crystal  space group  case  method  remark  result  experiment
rhombohedral Bi  R-3m  -  PBEsol  -  G_Hill 14.60 GPa; Young's modulus (Voigt–Reuss–Hill average) 38.93 GPa; C11 77.07 GPa; C12 30.35 GPa; C13 27.31 GPa; C33 43.22 GPa  shear modulus = 12.4 GPa (rhombohedral), Young's modulus = 33 GPa (rhomboedrisch), C11 = 63.5 GPa (trigonal, single crystal, 293 K, ultrasonic), C12 = 24.5 GPa (α-As type), C13 = 24.5 GPa (301 K), C33 = 38.2 GPa (single crystal, 295 K)
rocksalt TiC  -  -  optB88-vdW  -  volume per atom 10.2 A^3/atom  volume = 10.13 Å³/atom (diffraction)
hexagonal CdTe  -  -  PBE  -  relative energy vs. the sphalerite-type polymorph 4.01 meV/atom  -
TiSiC2  P-4m2  -2% biaxial strain in the (110) plane  revPBE  -  computed bandgap 0.27 eV  -
TaNb2  I4/mmm  -  MACE-MPA-0 (machine-learned potential)  without LO-TO splitting  ω_max(Γ) 180 1/cm  -
LaScO3  P-6m2  at 6 GPa  vdW-DF-C09  -  computed direct band gap 1.706 eV  LaScO3 (Pnma) at ambient pressure: band gap = 6.0 eV (onset of optical conductivity)
V  Im-3m  at 16 GPa  PBEsol  -  unit-cell edge length a 2.889 Å; crystallographic density D_x 7.013 g cm⁻³; mean nearest-neighbour distance 2.502 Å; min. V–1NN distance 2.502 Å; longest V–X distance (X = first-shell neighbor) 2.502 Å; relative change in volume ΔV/V_0 -6.916 %  V (bcc, Im-3m) at ambient pressure: a = 3.024 Å, density = 6110 kg/m³ (292 K)
W3Re2  R-3m  -  PBEsol  -  volume per atom 15.3 A^3/atom  -
AlH3  R-3c  +1.5% biaxial strain in the (0001) plane  mBJ  -  computed direct band gap 4.202 eV  unstrained AlH3 (R-3c): optical gap = 3.72 eV (powder, UV-vis diffuse reflectance absorption edge)
Ni3Ti2S2  R-3m  on the lattice of Ni3Sn2S2  PBEsol  -  net magnetic moment μ 0.12 μ_B/atom  -
InAlO3  R3m  -  PW91  -  E_form -2.29 eV/atom  -
D022 TiAl3  -  +0.75% biaxial strain in the (001) plane  EAM (force field)  doubtful: it relaxed to a cell whose proportions differ from the given one's by over 8%; without LO-TO splitting  ω_max(Γ) 385 1/cm  -
rocksalt KBr  -  -  PET-OMAD-S (machine-learned potential)  -  volume per atom 35.1 A^3/atom  volume = 35.69 Å³/atom (diffraction)
cubic BaSnO3  Pm-3m  at 5 GPa  GW (G0W0@PBE)  -  computed bandgap 2.69 eV  BaSnO3 (cubic perovskite, Pm-3m): band gap = 2.99 eV (single crystal, 298 K, indirect, melt-grown, undoped, optical absorption)
SnSi3  P3m1  -2.4% biaxial strain in the (0001) plane, other dimensions held  RPBE  -  E(ε) − E(0) 15.14 meV/atom; ⟨σ_∥⟩ (tension positive) -4.351 GPa  -
ordered Si0.5Sn0.5  P-6m2  -  PBEsol  -  volume per atom 26.8 A^3/atom  -
A15 V3Au  Pm-3n  -  revPBE  -  N(E) within ~0.2 eV of E_F 1.777 states/eV per atom  -
Cu2O  Pn-3m  -1.5% biaxial strain in the (001) plane  rev-vdW-DF2  -  volume per atom 13.2 A^3/atom  unstrained Cu2O (Pn-3m): volume = 12.97 Å³/atom (diffraction)
Ir  -  +4.5% shear strain between [001] and [110]  PBEsol  -  computed bandgap 0.00 eV  unstrained Ir (Fm-3m): band gap = 0 eV (a metal, no gap)
AuCu3-type YIn3  Pm-3m  -  rev-vdW-DF2  without LO-TO splitting  ω_max(Γ) 163 1/cm  -
zincblende Si0.5Ge0.5  -  -  LDA  -  electron band mass 0.26 m0  -
Hf3SiN4  Pm-3m  -  PBEsol  -  bulk modulus B 243 GPa  -
cubic Rb2TeBr6  -  -  r2SCAN+rVV10  -  computed direct band gap 2.340 eV  -
Ca2Sb  I4/mmm  on the lattice of Ca2Bi  r2SCAN+D3(BJ)  doubtful: the gap is so narrow that the bands may be crossed or inverted  computed direct band gap 0.231 eV  -